Calculated properties

[DFT (PBEsol)] CsScTe2 in R3m: cell volume per atom = 34.6 Å³ per atom
[SevenNet-0 (machine-learned potential)] HfZr2WN4 in Pmm2: cell volume per atom = 11.5 Å³ per atom
[r²SCAN+D3(BJ)] HfZrSe3Te in P3m1, -0.75% uniaxial strain along [1-100]: cell volume per atom = 26.6 Å³ per atom
[r2SCAN meta-GGA] Zr4B2SnGe in P-6m2: cell volume per atom = 18.6 Å³ per atom
[AM05] In2Al3P2Sb3 in R3m: cell volume per atom = 27.8 Å³ per atom
[MS0] IrPtGe4 in P4/mmm: cell volume per atom = 17.3 Å³ per atom
[PET-OMAD-S (machine-learned potential)] orthorhombic platinum monosilicide: cell volume per atom = 14.9 Å³ per atom [experimental value: volume 14.95 Å³/atom (diffraction)]
[r2SCAN meta-GGA] CdZnTe2 in P-4m2: cell volume per atom = 31.8 Å³ per atom
[r²SCAN+SOC] Au3Zn2Al in Cmmm, at 2.5 GPa: cell volume per atom = 15.4 Å³ per atom
[DFT (PBEsol)] Cu2ZnSnS4 (copper zinc tin sulphide) in I-42m: cell volume per atom = 19.4 Å³ per atom [experimental value: Cu2ZnSnS4 (I-4): volume 20.02 Å³/atom (293 K, diffraction)]
[r²SCAN+rVV10] Ba2Sc2AsP in Imma: cell volume per atom = 32.5 Å³ per atom
[r2SCAN meta-GGA] ordered In0.8Ga0.2P in I-4, -4.5% uniaxial strain along [100]: cell volume per atom = 24.2 Å³ per atom
[r2SCAN meta-GGA] Ti3AuRh2 in P4/mmm: cell volume per atom = 15.5 Å³ per atom
[MACE-MPA-0 (machine-learned potential)] V3CoIr2 in C2/m: cell volume per atom = 13.2 Å³ per atom
[HSE06+D3(BJ)] ordered P2Se0.25S0.75 in P1: cell volume per atom = 20.7 Å³ per atom
[HSE06 hybrid DFT] BaGe2Te3 in P-3m1: cell volume per atom = 31.8 Å³ per atom
[MACE-MPA-0 (machine-learned potential)] BaSrNb2O6 in Fm-3m: cell volume per atom = 13.9 Å³ per atom
[r2SCAN meta-GGA] In2Ga2As3Sb in P3m1, +1.6% uniaxial strain along [1-100]: cell volume per atom = 27.4 Å³ per atom
[r2SCAN meta-GGA] half-Heusler HfPtGe, at 10 GPa: cell volume per atom = 18.2 Å³ per atom
[DFT (PBEsol)] Sc3AsS2 in C2/m: cell volume per atom = 18.0 Å³ per atom
[PET-OMat-S (machine-learned potential)] GaBr2I in P63/mmc, -0.5% biaxial strain in the (11-20) plane: cell volume per atom = 42.6 Å³ per atom
[rVV10] Ge2TiF8 in C2/m: cell volume per atom = 14.6 Å³ per atom
[HSEsol] Zr2WN in P63/mmc: cell volume per atom = 15.5 Å³ per atom
[vdW-DF3-opt2] Cd2AsI in I-42d, at 3 GPa: cell volume per atom = 31.5 Å³ per atom